Calculations on the (010) facet of Ta-Rh compound TaRh₂ (Cmmm, orthorhombic) (17.9 Å film) with PBEsol yield a density of electronic states g(E) within roughly 0.2 eV on either side of the Fermi level of 0.544 states/eV per atom. Calculations on In substituting for Zn (site 2 of 3) in Y6Zn5Sn (C2/m) (1 in 10) with WC (remark: doubtful: it includes the strain energy of another functional's geometry) yield an energy of substitution of -0.64 eV. Calculations on a beryllium dopant on a zinc site in Zn₂SiO₄ (I4̄2d, tetragonal) (1 in 8) with PBEsol yield an energy of substitution of -2.16 eV. Calculations on Co (P6/mmm, hexagonal) with r2SCAN yield a density of electronic states g(E) within roughly 0.2 eV on either side of the Fermi level of 0.710 states/eV per atom, an average Fermi velocity of 3.767 10⁵ m/s, a spin polarization near EF of -64.28 % and a maximum site-projected spin moment of 1.912 μ_B. When Co (P63/mmc) is measured, the ordered moment is 1.71 μB (powder, for Co). Calculations on rhombohedral BaCeO₃(112̄0) surface (9.4 Å film) with HSE06 yield a computed minimum direct band gap of 4.032 eV. As measured, bulk BaCeO3 (Pnma) has a band gap of 4.1 eV (optical absorption). Calculations on the (100) surface of IrCu8 (I4/mmm) (7.6 Å film) with vdW-DF2 yield a density of electronic states g(E) within roughly 0.2 eV on either side of the Fermi level of 0.469 states/eV per atom. Calculations on a neutral arsenic-site vacancy in Al₂PAs (P4̄m2, tetragonal) (32-atom cell) with r2SCAN yield a net spin magnetisation per cell of 0.999 μ_B and a maximum site-projected spin moment of 0.044 μ_B. Calculations on a rhenium dopant on a platinum site in L12 PtNi₃ (1 in 8) with PBEsol yield an energy of substitution of 0.32 eV. Calculations on a bismuth dopant on a tellurium site (site 4 of 4) in Cd₅HgS₂Te₄ (P3m1, trigonal) (1 in 12) with PBEsol+D3(BJ) (remark: doubtful: it includes the strain energy of another functional's geometry) yield an energy of substitution of 1.70 eV. With HSE06, we obtain for magnesium cadmium zinc sulfide (Mg₂CdZn₂S₅) (I4̄m2, tetragonal) a computed minimum direct band gap of 3.358 eV. Calculations on a nickel dopant on a gold site in Ba-Au compound Ba₂Au (I4₁/amd, tetragonal) (1 in 8) with r2SCAN yield an energy of substitution of 1.97 eV. Calculations on a gallium dopant on a boron site (site 1 of 2) in β-SnB₄O₇ (1 in 16) with r2SCAN yield an energy of substitution of 2.51 eV. With BEEF-vdW, we obtain for an atomically thin sheet of TaPtS₂Se₂ (Cm, monoclinic) (3 layers) a computed energy band gap of 0.00 eV. With HSEsol, we obtain for an atomically thin sheet of h-BN (2 layers) an E_vac − E_VBM of 6.67 eV. With PBEsol, we obtain for the (010) facet of ytterbium iron germanide (YbFeGe) (C2/m, monoclinic) (8.2 Å film) a surface energy of 1.53 J/m2. With PBEsol, we obtain for the (11-20) surface of Sc2CS (P63/mmc) (3.4 Å film) a surface energy of 1.43 J/m2.